Simulation summary

Within GGA-PBEsol, a (001) thin film of Ta<sub>3</sub>Ge<sub>2</sub>Si<sub>4</sub> (approximately 13 Å in thickness, {0001}-oriented in the parent hexagonal frame, platinum in place of the outermost silicon) is found to have a computed band gap of 0.00 eV.

magnesium monoxide was studied in GW (G0W0@PBE), where its computed band gap equals 7.30 eV. As measured, it has a band gap of 7.6 eV.

a (11-20)-oriented ordered W<sub>0.5</sub>Mo<sub>0.5</sub>C surface in P-6m2, #187 (slab thickness = 8.7 Å) was studied in GGA-PBEsol, where its computed band gap equals 0.00 eV. In the lab, bulk W0.5Mo0.5C (hexagonal, P-6m2) shows a band gap of 0 eV (a metal, no gap).

a (11-20)-oriented molybdenum mononitride surface in P6<sub>3</sub>/mmc, #194 (slab thickness = 4.3 Å) was studied in GGA-PBE, where its computed band gap equals 0.00 eV. In experiments on bulk MoN (hexagonal, ordered, P63mc), the band gap is 0 eV (a metal, no gap).

Within HSE06@PBE, an isolated sheet of alpha-germanium(II) selenide in Pnma, #62 (1 monolayer) is found to have a computed band gap of 1.62 eV. Experiment gives GeSe (Pnma) a band gap of 1.26 eV (nanostructure, 4 layers, diffuse reflectance).

C14 SrMg<sub>2</sub> in P6<sub>3</sub>/mmc, #194 was studied in GGA-PBE, where its computed band gap equals 0.00 eV.

Within r²SCAN, a (110)-oriented AuPdZn<sub>2</sub> surface in Fm-3m, #225 (slab thickness = 8.8 Å) is found to have a computed band gap of 0.00 eV.

Within HSE06, alpha-copper indium selenide is found to have a computed band gap of 0.62 eV. In experiments on it, the band gap is 1.04 eV (298 K).